Simulation summary

Crystal; Space group; Case; Method; Result; measured
Sc3Pt2In3; P-62m; -; DFT-r2SCAN; calculated bandgap energy 0.00 eV; -
calcium silver vanadium oxide (CaAgVO4); #62; -; DFT-HSE06; calculated bandgap energy 3.74 eV; -
magnesium zirconium oxide (MgZr4O9); #85; -; DFT-HSE06; "calculated min. direct gap 5.46 eV; calculated energy gap including spin-orbit interaction 5.39 eV; mass per unit volume 5.58 g/cm^3; ΔE vs. competing phases 181 meV/atom"; -
iron cobalt silicide (Fe3Co4Si); #139; (1 1 4) facet; DFT-r2SCAN; γ_surf 2.51 J m-2; -
double perovskite barium zinc tungstate; -; (1 1 1) facet; DFT-r2SCAN; γ_surf 0.97 J m-2; -
antiperovskite Mg3SbN; -; -; G0W0 from r2SCAN; "calculated Eg (G0W0, target gap for shifting the spectrum) 1.76 eV; one-shot GW band gap 1.76 eV"; Mg3SbN (Pm-3m): smallest direct gap = 1.3 eV (film, 295 K, optical absorption onset)
spinel NiRh2S4; -; -; r2SCAN, from the Fermi surface; average Drude plasma frequency 2.12 eV; -
zinc-blende cadmium selenide; #216; -; DFT-HSE06; E_f -0.76 eV atom⁻¹; CdSe (P63mc): formation enthalpy = -143 kJ/mol (298 K, experimental value quoted from handbooks)
zirconium(IV) nitride; #62; -; r2SCAN+rVV10; cell volume per atom 12.3 Å3/atom; Zr3N4 (I-43d): volume = 10.94 Å³/atom (diffraction)
ordered ZnTe0.8Se0.2; #44; -; r2SCAN+rVV10; bulk modulus K 55 GPa; -
Ca2MnIr3; R-3m; -; DFT-r2SCAN; "noncollinear stabilization energy relative to the most stable collinear configuration 0.0 meV per magnetic atom; stabilisation energy of non-collinear magnetic order at fixed crystal structure 8.0 meV per magnetic atom; noncoplanar stabilization energy relative to the most stable coplanar or collinear spin configuration 0.0 meV per magnetic atom; stabilization energy of the most stable spin configuration found, collinear or not, relative to the trial's own configuration 0.0 meV per magnetic atom; m_net per magnetic atom (spins free to rotate) 0.00 μB; magnetisation with non-collinear order allowed 0.00 T"; -
NiHfBr6; P-31c; -; r2SCAN+U; total magnetic moment per atom 0.00 μB/atom; -
ZnSnAsP; I212121; -; r2SCAN+rVV10; "mass per unit volume 5.10 g/cm^3; ΔE vs. competing phases 4 meV/atom; atomisation energy per atom 3.18 eV atom⁻¹"; -
cerium hafnium oxide (CeHf3O8); #2; -; Boltzmann equation in r2SCAN; "r2SCAN BTE coherent share of κ_lat at 300 K 18.18 %; lattice thermal conductivity anisotropy ratio κ_max/κ_min at 300 K (BTE, r2SCAN) 1.36; smallest principal value of the lattice thermal conductivity tensor at 300 K from the Boltzmann transport equation with r²SCAN 2.75 W m-1 K-1; mean ratio of phonon line width to phonon frequency at 300 K (DFT-BTE, r2SCAN) 2.83 %; orientationally averaged κ_lat at 300 K from r2SCAN 3.28 W m-1 K-1"; -
bismuth sulfide (Bi5S7); #12; -; r2SCAN, from the optical spectrum; free-carrier plasma energy 2.60 eV; -
CuNiV4O12; P-1; temperature: 600; Boltzmann equation in r2SCAN+U; "mean relative phonon linewidth at 600 K (BTE, r2SCAN+U) 7.73 %; κC/(κP + κC) at T = 600 K (r2SCAN+U phonon BTE) 33.14 %"; -